DFT results

formula & symmetry & case & measured & functional & remark & result \\
\hline
NiClI & R3m & - & - & LDA+U & - & largest local magnetic moment (spin contribution) 1.471 μ_B \\
TiSi & Cmmm & - & - & DFT-PBEsol & - & volume 14.1 Å^3/atom \\
LiMg$_{2}$Pt(110) surface & Fm-3m & 4.5 Å thick & - & WC & - & electronic DOS in a window of about ±0.2 eV centered on the Fermi energy 0.541 states/eV per atom \\
CdI2-type FeBr$_{2}$ & - & 2D sheet, 3L & - & DFT (LDA) & - & electronic DOS in a window of about ±0.2 eV centered on the Fermi energy 0.873 states/eV per atom; spin polarization around the Fermi energy -99.98 %; largest local magnetic moment (spin contribution) 3.411 μ_B \\
SrSiN2 & P21/c & neutral N vacancy (3-fold site), 32-atom cell & undoped SrSiN2 (P21/c): band gap = 4.2 eV (powder, diffuse reflectance) & HSE06@PBE & - & calculated largest E$_{g}$ near the Fermi energy 2.461 eV; calculated E$_{gap}$ (HOMO-LUMO) 0.903 eV; total spin moment per cell 1 μ_B; largest local magnetic moment (spin contribution) 0.056 μ_B \\
ordered Cd$_{0.5}$Zn$_{0.5}$O & Cm & neutral Zn vacancy, 36-atom supercell, +3% in-plane biaxial strain, (10-10)-oriented in the ordered crystal's frame & - & r²SCANh & doubtful: the step to a band edge, which was taken from another method's bands, may not hold here & calculated largest E$_{g}$ near the Fermi energy 0.652 eV; calculated E$_{gap}$ (HOMO-LUMO) 0.000 eV \\
Ta2NbC3 & I4/mmm & neutral C vacancy (next to 1 Nb and 5 Ta), 30-atom cell & - & DFT-PBE & - & avg. 1NN radial relaxation around the defect (+ outward, − inward) 0.075 angstrom; largest host-atom relaxation distance 0.090 angstrom \\
Bi$_{2}$ScSbS$_{3}$Te$_{3}$ & Cm & - & - & optB88-vdW & doubtful & conduction-band effective mass 0.47 mₑ \\
Sn3GeSe4 & - & sheet & - & DFT-PBEsol & doubtful & electron affinity χ 3.53 eV \\
TiSn$_{4}$S$_{10}$ & C2/m & 2D sheet, 1 ML & - & DFT (LDA) & - & ionization energy 6.61 eV \\
L12 PtFe$_{3}$ & - & - & volume = 14.49 Å³/atom (diffraction) & MACE-MPA-0 (machine-learned potential) & - & volume 13.1 Å^3/atom \\
GaSb & - & slab cut parallel to the (10-10) plane, slab thickness of about 11 Å & - & HSE06@PBE & - & ionization energy 4.71 eV \\